First-principles data

orthorhombic SiGe (space group Pmma) by PET-OMat-S (machine-learned potential) → volume per atom 21.9 Å³ per atom
B1 KCl by PBE+SOC → volume per atom 32.5 Å³ per atom; vs expt.: volume = 31.08 Å³/atom (298 K, diffraction)
cubic Ga₃AlSb₄ (space group P-43m) by r²SCAN → volume per atom 28.9 Å³ per atom
ZnO (space group F-43m) by PET-OMat-S+D3(BJ) (machine-learned potential) → volume per atom 12.1 Å³ per atom; vs expt.: ZnO (P63mc): volume = 11.90 Å³/atom (298 K, diffraction)
trigonal In₂NP (space group P3m1) by r²SCAN → volume per atom 20.4 Å³ per atom
B1 LuN by PET-OMat-S+D3(BJ) (machine-learned potential) → volume per atom 13.1 Å³ per atom; vs expt.: volume = 13.53 Å³/atom (diffraction)
rutile HfO2 (space group P42/mnm) by r2SCAN+D3(BJ)-ATM → volume per atom 12.5 Å³ per atom; vs expt.: HfO2 (P21/c): volume = 11.53 Å³/atom (diffraction)
monoclinic CuAu₂Pt₃ (space group C2/m) by EAM (force field) → volume per atom 14.9 Å³ per atom